Calculated properties

Within PBE0@PBE, BaSrZrGeO6 (F-43m) (on the lattice of BaSrZrSnO6) is found to have a calculated band gap of 5.59 eV. As5In8P3 (Pm) (Pm ordered phase, 54% dissimilar pairs) was studied in r2SCAN, where its calculated band gap equals 0.39 eV. Within B3PW91, zincblende gallium antimonide is found to have a calculated band gap of 0.63 eV. Experiment gives it a band gap of 0.67 eV. Within HSE06@PBE, ZnAl6SiN8 (Pm) (+1.5% biaxial strain in the (010) plane) is found to have a calculated band gap of 4.70 eV. Within optB86b-vdW, WN (tungsten mononitride) (P6_3/mmc) is found to have a calculated band gap of 0.00 eV. Within r2SCAN, ZnSnO2 (Pm) (at 8 GPa) is found to have a calculated band gap of 0.00 eV. GeO8Si3 (C2/m) (+2.25% equibiaxial strain in (010), other strain components zero) was studied in HSE06, where its calculated band gap equals 5.12 eV. Mo2Sn2S7Se (P3m1) was studied in r2SCAN+rVV10, where its calculated band gap equals 0.00 eV. Within r2SCAN, Cd2STe (P3m1) is found to have a calculated band gap of 0.47 eV. cubic barium chloride (uniaxially strained by +1.5% along [001], zero transverse strain) was studied in HSE06@PBE, where its calculated band gap equals 6.65 eV. Within LAK, C2CdInLa6 (P4/mmm) is found to have a calculated band gap of 0.00 eV. Within PBEsol, C6MoTa2V3 (P3m1) is found to have a calculated band gap of 0.00 eV. Ni2O6SrZr (P4/mmm) (at p = 12 GPa) was studied in rSCAN, where its calculated band gap equals 0.00 eV. Within PBEsol, Au4In3Sn (Pmm2) is found to have a calculated band gap of 0.00 eV. Within PBEsol, K2NiF4-type MoO4Sr2 (uniaxial strain ∥ [100]: -1.2%) is found to have a calculated band gap of 0.00 eV. Experimentally, unstrained MoO4Sr2 (I4/mmm) has a band gap of 0 eV (a metal, no gap). Within vdW-DF-cx, C2NiO6Zn (R-3) is found to have a calculated band gap of 1.50 eV. Sr2TiSnO6 (Pmm2) (on the lattice of Ba2TiSnO6) was studied in PBE, where its calculated band gap equals 1.87 eV. F6Fe2LiNa (Amm2) (uniaxially strained by +1% along [100], zero transverse strain) was studied in PBEsol, where its calculated band gap equals 0.00 eV. Hf3CoRu2B3 (Amm2) (-1% biaxial strain in the (100) plane) was studied in PBEsol, where its calculated band gap equals 0.00 eV. CaO6Ru2Sr (I-42m) (biaxially strained by +1% in the (001) plane) was studied in PBE, where its calculated band gap equals 0.00 eV. Within PBE, TaAsO (P21/c) is found to have a calculated band gap of 0.00 eV. La2NiSe6Si (P4/mmm) was studied in PBEsol, where its calculated band gap equals 0.00 eV. Within revTPSS, MnCr2S4 (manganese thiochromite) (C2/m) (uniaxially strained by +2.4% along [010], zero transverse strain) is found to have a calculated band gap of 0.00 eV. Within GW (G0W0@PBE), GeSiC2 (P63mc) is found to have a calculated band gap of 3.06 eV. Li5TaO5 (C2/m) (-0.75% uniaxial strain along [100]) was studied in PBE, where its calculated band gap equals 3.74 eV. cubic perovskite strontium titanate (uniaxial strain ∥ [001]: -1%) was studied in LDA, where its calculated band gap equals 1.71 eV. As measured, unstrained SrTiO3 (cubic perovskite, Pm-3m) has a band gap of 3.2 eV. Within PBEsol, AlAs2Ga2Sb (I-4m2) (remark: doubtful: the gap is so narrow that the bands may be crossed or inverted) is found to have a calculated band gap of 0.07 eV. Within r2SCAN+D3(BJ), BaO6PbSn2 (P4/mmm) (+3.6% [110]/[001] shear strain) is found to have a calculated band gap of 1.98 eV. Within HSE06@PBE, GeS2Se2Sn (P2/m) is found to have a calculated band gap of 0.83 eV. NbV3O8 (Immm) was studied in PBEsol, where its calculated band gap equals 0.00 eV. A sheet of LuNbSe4 (-0.75% uniaxial strain in its plane, at right angles to a shortest lattice vector) was studied in PBE, where its calculated band gap equals 0.00 eV. Within HSE03, O8Ti3Zr (C222) (biaxially strained by +1.6% in the (010) plane) is found to have a calculated band gap of 3.34 eV.